compound & space group & case & functional & remark & result & experiment \\
\hline
Na2CaSnSTe3 & Cm, monoclinic & +3% biaxial strain in the (100) plane & TASK & - & calculated lowest direct band-gap energy E$_{dir}$ 1.994 eV & - \\
PbBaC$_4$N$_4$S$_4$ & C2 & - & DD-r2SCANH & - & calculated lowest direct band-gap energy E$_{dir}$ 5.021 eV & - \\
barium aluminum tantalate (Ba$_2$AlTaO$_6$) & Fm$\bar{3}$m & - & HSEsol & - & calculated lowest direct band-gap energy E$_{dir}$ 5.054 eV & - \\
PbCdLi$_2$Br$_6$ & R3 & - & DFT-LDA & - & calculated lowest direct band-gap energy E$_{dir}$ 2.949 eV & - \\
CaGa2SiN4 & I-42m & at 12 GPa & r2SCAN+D3(BJ) & - & calculated lowest direct band-gap energy E$_{dir}$ 2.817 eV & - \\
AgLi2LaP2 & P-3m1 & on the lattice of NaLi2LaP2 & evGW@r2SCAN & - & calculated lowest direct band-gap energy E$_{dir}$ 0.941 eV & - \\
Li2ScTlS2Se2 & P1 & -1.5% uniaxial strain along [010] & GW (G0W0@r2SCAN) & - & calculated lowest direct band-gap energy E$_{dir}$ 3.326 eV & - \\
β-gallium(III) oxide & C2/m & -1% strain applied along the [010] axis & HSE & - & calculated lowest direct band-gap energy E$_{dir}$ 4.266 eV & unstrained Ga2O3 (β, C2/m): smallest direct gap 4.9 eV (ARPES) \\
GeSi$_4$C$_5$ & Imm2 & - & HSE & - & calculated lowest direct band-gap energy E$_{dir}$ 2.226 eV & - \\
AuCs$_2$I & Fm$\bar{3}$m & - & GGA-PBEsol & - & calculated lowest direct band-gap energy E$_{dir}$ 2.947 eV & - \\
CaSrBa$_2$S$_4$ & P2/m & +1.5% strain applied along the [100] axis & sX-LDA & - & calculated lowest direct band-gap energy E$_{dir}$ 2.567 eV; E(ε) − E(0) 1.220 meV atom⁻¹; axial stress under uniaxial loading (tensile positive) 1.075 GPa & - \\
MgZn5O6 & P-3m1 & at 12 GPa & HSE & - & calculated lowest direct band-gap energy E$_{dir}$ 3.479 eV & - \\
PdGeSe$_4$ & P2/m & - & HSE & doubtful & calculated lowest direct band-gap energy E$_{dir}$ 0.791 eV & - \\
GaLi$_2$F$_5$ & P4/mmm & - & HSE & - & calculated lowest direct band-gap energy E$_{dir}$ 7.330 eV & - \\
CsRbAu2I2F4 & Cm & - & HSE & - & calculated lowest direct band-gap energy E$_{dir}$ 1.762 eV & - \\
CdBeSi$_2$P$_4$ & I$\bar{4}$ & - & PBEsol+D3(BJ) & - & calculated lowest direct band-gap energy E$_{dir}$ 1.414 eV & - \\
α-lithium nitridoborate & - & at 15 gigapascals & HSE & - & calculated lowest direct band-gap energy E$_{dir}$ 5.370 eV & - \\
InBiTe2 & R3m & - & MS2 & - & calculated lowest direct band-gap energy E$_{dir}$ 0.531 eV & - \\
IrAsTe & Pmn2$_1$ & biaxially strained by +1% in the (100) plane & HSE & - & calculated lowest direct band-gap energy E$_{dir}$ 1.976 eV; E(ε) − E(0) 3.807 meV atom⁻¹; ⟨σ$_∥$⟩ (tension positive) 2.938 GPa & - \\
β-indium monoselenide & - & +1% strain applied along the [1$\bar{1}$00] axis & DFT-LDA & - & calculated lowest direct band-gap energy E$_{dir}$ 0.236 eV & InSe (P63/mmc): band gap 1.34 eV (as the energy of the lowest free exciton, at 17 K, by optical absorption, on a single crystal) \\
carbon (C) & Fd$\bar{3}$m & -1.2% strain applied along the [111] axis & DD-r2SCANH & - & calculated lowest direct band-gap energy E$_{dir}$ 7.138 eV & unstrained C (Fd-3m): smallest direct gap 7.3 eV (ultraviolet reflectance with Kramers-Kronig analysis) \\
VYSe$_4$ & I4$_1$/a & - & HSE & - & calculated lowest direct band-gap energy E$_{dir}$ 0.924 eV & - \\
pyrite platinum diphosphide & - & - & AM05 & - & calculated lowest direct band-gap energy E$_{dir}$ 1.550 eV & - \\
Ga$_6$PAs$_5$ & C222 & - & r2SCAN+D3(BJ)-ATM & - & calculated lowest direct band-gap energy E$_{dir}$ 1.266 eV & - \\
Rb4ClBr3 & Pm-3m & -1.2% uniaxial strain along [110] & DD-RSH-CAM & - & calculated lowest direct band-gap energy E$_{dir}$ 7.875 eV & - \\
zinc-blende boron phosphide & F$\bar{4}$3m & biaxially strained by -3.6% in the (111) plane & PBEsol+D3(BJ) & - & calculated lowest direct band-gap energy E$_{dir}$ 2.739 eV & BP (F-43m): smallest direct gap 4.25 eV (film, photo- and electroreflectance) \\
K$_4$SiGeSb$_4$ & I222 & fixed K$_4$SiGeAs$_4$ cell & AM05 & doubtful: the gap is so narrow that the bands may be crossed or inverted & calculated lowest direct band-gap energy E$_{dir}$ 0.129 eV & - \\
sulphur trioxide (SO$_3$) & P2$_1$/c & +3% shear deformation between [001] and [010] & HSE06+D3(BJ) & - & calculated lowest direct band-gap energy E$_{dir}$ 7.847 eV; E(ε) − E(0) 0.258 meV atom⁻¹; shear stress component 0.208 GPa & - \\
BiAuO$_2$ & C2/m & - & HSE & - & calculated lowest direct band-gap energy E$_{dir}$ 2.753 eV & - \\
InGaS2 & Pmn21 & -2.4% uniaxial strain along [010], other dimensions held & r2SCAN0 & - & calculated lowest direct band-gap energy E$_{dir}$ 3.800 eV & - \\
aluminum monosulfide (AlS) & Fmm2 & - & DD-r2SCANH & - & calculated lowest direct band-gap energy E$_{dir}$ 3.967 eV & - \\
Cd$_4$MgS$_2$Se$_3$ & R3m & -1.5% strain applied along the [0001] axis & HSE & - & calculated lowest direct band-gap energy E$_{dir}$ 1.853 eV; E(ε) − E(0) 1.268 meV atom⁻¹; axial stress under uniaxial loading (tensile positive) -0.992 GPa & - \\